First-principles data

Y2Se3 (C2/m), +3% biaxial strain in the (001) plane, other dimensions held by SCAN0 → computed E_gap 3.16 eV
TiAu4 (I4/m, No. 87), +2.4% isotropic strain within the (110) plane by AM05 (remark: without LO-TO splitting) → highest Γ-point phonon frequency 204 1/cm
ordered CdS0.2Te0.4Se0.4 (P1, No. 1) by PET-OMAD-S (machine-learned potential) → formation enthalpy -0.49 eV/atom
BaCaB2O5 (C2, No. 5) by DFT-r2SCAN → lowest optical-branch frequency at the BZ center (negative for an imaginary mode) -32.36 1/cm, relative permittivity ε_r (electronic contribution, averaged over directions) 2.887, directionally averaged long-wavelength refractive index 1.699
ordered Sn0.3Si0.7 (I-4m2, No. 119), [110] axis strained uniaxially by +3% by vdW-DF3-opt2 → mean atomic volume 24.6 Å3/atom
LaAu4 (I4/mmm, No. 139) by DFT-r2SCAN → mean atomic volume 21.7 Å3/atom
Tl2O2ClI (Pmm2), +1.2% biaxial strain in the (001) plane by PBEsol+D3 → density of states N(E) averaged over approximately E_F ± 0.2 eV 0.131 states/eV per atom
delafossite PtCoO2, +3% isotropic strain within the (10-10) plane by DFT-HSE06 → computed E_gap 0.00 eV [experiment: unstrained PtCoO2 (delafossite 3R, R-3m): band gap = 0 eV (metallic, no gap)]
LaTiSi3 (P63/mmc, No. 194) by PET-OMAD-S (machine-learned potential) → mean atomic volume 18.5 Å3/atom
BeZn2CdSeTe3 (Pm, No. 6) by DFT-PBEsol → average electron effective mass 0.11 m_e
LuHfZr2 (Cmmm), on the lattice of ScHfZr2 by DFT-HSE06 → computed E_gap 0.00 eV
BaAgGaSn2 (I4mm, No. 107) by PET-OMat-S (machine-learned potential) (remark: without LO-TO splitting) → highest Γ-point phonon frequency 180 1/cm